How well do first-principles methods describe fluorite PuO2?

### Volume
| source | value | notes |
|---|---|---|
| r²SCAN | 13.15 Å³/atom | calculated |
| r2SCAN+U | 13.2 Å³/atom | calculated |
| measured | 13.09 Å³/atom | diffraction |

### Lattice constant a
| source | value | notes |
|---|---|---|
| GGA-PBEsol | 5.315 Å | calculated |
| measured | 5.396 Å | cubic |
| measured | 5.397 Å | fluorite |
| measured | 5.395 Å | fluorite |
| measured | 5.4 Å | fluorite, 298 K |

### Formation energy
| source | value | notes |
|---|---|---|
| r²SCAN | -3.581 eV/atom | calculated |
| r2SCAN+U | -3.613 eV/atom | calculated |
| measured | -1050.2 kJ/mol, or -3.6282 eV/atom | formation enthalpy, fcc, 298 K |
| measured | -251 kcal/mol, or -3.63 eV/atom | formation enthalpy, 298 K |